compound	space group	case	functional	remark	work function [eV]	experiment
zirconium nitride (ZrN)	P6_3/mmc	(10-10) surface, 5.5 Å thick	DFT (PBE)	-	3.29	ZrN (Fm-3m): work function 3.9 eV
manganese monoboride (MnB)	-	slab model of the (001) surface, about 8 Å thick, with iron in place of the outermost manganese	revPBE	-	4.44	-
ZrMoN2	P-6m2	(11-20) surface, 4.5 Å thick	DFT (PBE)	-	3.43	-
Ta4SeS	P4mm	(110) surface, 7.1 Å film	DFT (PBEsol)	-	4.18	-
rock salt cadmium telluride	Fm-3m	(1 1 0) surface, 10.7 Å thick	DFT-LDA	-	5.05	CdTe (F-43m): work function 5.7 eV (p-type)
Bi2Sb2As3Br3	Cm	sheet, 2 layers	PBE+D3(BJ)	doubtful	5.27	-
zinc blende tantalum carbide	-	(1 1 0) surface, 13.6 Å thick	DFT-LDA	-	4.39	TaC (Fm-3m): work function 4.38 eV
monoclinic Bi2Pd	-	(0 0 1) surface, 5.6 Å thick	r2SCAN meta-GGA	-	4.23	-